Q: What does r2SCAN+D3(BJ) give for 2H-VTe2 (space group P6_3/mmc, no. 194)?
A: The volumetric mass density is 6.539 g/cm3, the average distance from each atom to its closest neighbor is 2.705 Å, the unit-cell parameter a is 3.602 Å, the unit-cell parameter c is 13.84 Å and the average distance from the Te site to its 3 nearest neighbors is 2.705 Å.

Task: estimate the PET-OMat-S (machine-learned potential) result for FeLa3Sb (space group P4mm, no. 99).
Answer: elastic stiffness c44 5.03 GPa, Poisson's ratio from the Hill-averaged bulk and shear moduli 0.374, longitudinal wave velocity of the polycrystalline aggregate 2.978 km s⁻¹, transverse sound velocity v_t of the polycrystalline aggregate 1.335 km s⁻¹ and Debye temperature Θ_D from the average sound velocity 145.8 K

Task: estimate the LDA result for LiSbF6 (space group Fm-3m, no. 225).
Answer: mean atomic volume 13.9 Å3/atom

Q: What does HSE06 give for orthorhombic MgSiN2 (space group Pna21) (+0.8% biaxial strain in the (001) plane)?
A: The calculated bandgap is 5.40 eV.
Measurements on unstrained MgSiN2 (wurtzite-type superstructure, orthorhombic, Pna21) find a band gap of 5.6 eV (powder, X-ray absorption and emission spectroscopy).

Q: What does HSE06 give for InGaAsSb (space group P21/m)?
A: The calculated bandgap is 0.00 eV.

Q: What does PET-OMAD-S (machine-learned potential) give for MgY2ScN (space group P4/mmm) (remark: without LO-TO splitting)?
A: The ω_max(Γ) is 400 cm-1.

Task: estimate the LDA result for IrScLiSb (space group F-43m, no. 216).
Answer: electron effective mass m* 0.39 m_0

Q: What does DD-r2SCANH give for ordered Na0.5K0.5H (space group R3m, no. 160)?
A: The calculated bandgap is 5.53 eV.

Task: estimate the DD-PBE0 result for NbS2Br2 (space group P-1, no. 2).
Answer: calculated smallest valence-to-conduction band gap at the same k-point 2.757 eV

Q: What does TM give for Al3Au2IrTi2Hf (space group Amm2, no. 38)?
A: The density of states within about 0.2 eV of the Fermi energy is 0.618 states/eV per atom.

Task: estimate the PET-OMat-S (machine-learned potential) result for Pb3Sn3S2Se4 (space group C2, no. 5) (ε_biax = +1% in the (010) plane, all other strains zero).
Answer: elastic strain energy 1.542 meV/atom and mean in-plane stress (negative in compression) 0.905 GPa

Q: What does r2SCAN give for CuAuBa2 (space group R3m, no. 160) (under uniaxial strain of -2.4% in the [1-100] direction)?
A: The unit-cell parameter a is 4.546 Å, the unit-cell parameter c is 25.04 Å, the volumetric mass density is 5.850 g/cm3, the average distance from each atom to its closest neighbor is 2.969 Å, the minimum first-shell coordination distance d_min of Au is 2.627 Å and the longest Au–neighbour distance in the first coordination sphere is 2.658 Å.

Task: estimate the vdW-DF-cx result for PtS2Cl2 (space group C2/m, no. 12).
Answer: shear modulus (VRH average) 24.02 GPa, aggregate Young's modulus Y (VRH) 59.44 GPa and Poisson's ratio from the Hill-averaged bulk and shear moduli 0.237

Task: estimate the r2SCAN+rVV10 result for Ba2Au4AlGaGe2 (space group C222).
Answer: density of states within about 0.4 eV of the Fermi energy 0.426 states/eV per atom and alloy formation enthalpy from the I-4m2 parent compounds BaAu2GaGe and BaAu2AlGe -0.877 meV/atom

Q: What does HSE06 give for NiV4 (space group C2/m, no. 12) (+3% (001) biaxial strain)?
A: The calculated bandgap is 0.00 eV.

Q: What does PBEsol+DMFT give for Al2Co (space group Fm-3m, no. 225) (at the lattice parameters of PtAl2)?
A: The largest paramagnetic-state d-shell local moment at long times is 0.207 μ_B, the largest instantaneous d-shell magnetic moment is 1.377 μ_B and the quasiparticle mass renormalization is 1.357.

Q: What does PET-OMAD-S (machine-learned potential) give for CdZnPt2Sr (space group I-4m2, no. 119) (remark: without LO-TO splitting)?
A: The ω_max(Γ) is 168 cm-1.

Task: estimate the LDA result for Re3S5Se (space group P3m1) (remark: doubtful: it relaxed to a cell whose proportions differ from the given one's by over 8%).
Answer: ΔH_f -0.42 eV/atom

Task: estimate the r2SCAN result for LaY5N6 (space group C2/m, no. 12).
Answer: mean atomic volume 15.3 Å3/atom

Q: What does vdW-DF2 give for VPt (space group P4/mmm) (+3% biaxial strain in the (100) plane)?
A: The density of states within about 0.2 eV of the Fermi energy is 1.016 states/eV per atom, the avg. Fermi velocity v_F is 3.538 10⁵ m/s, the elastic strain energy is 34.58 meV/atom and the mean in-plane stress (negative in compression) is 11.28 GPa.

Q: What does HSE06 give for antiperovskite Li3SH?
A: The calculated smallest valence-to-conduction band gap at the same k-point is 5.804 eV.

Q: What does PBEsol give for AcLi2NaP2 (space group P-3m1, no. 164) (-4.5% (0001) biaxial strain)?
A: The mean atomic volume is 18.5 Å3/atom.

Q: What does AM05 give for ordered In0.2Ga0.4Al0.4P (space group Imm2, no. 44)?
A: The mean atomic volume is 21.3 Å3/atom.

Q: What does PBEsol give for NbSrNO2 (space group P4mm, no. 99)?
A: The calculated smallest valence-to-conduction band gap at the same k-point is 1.334 eV.
As measured, NbSrNO2 (perovskite, I4/mcm) has a band gap of 1.8 eV (powder, UV-vis diffuse reflectance spectroscopy).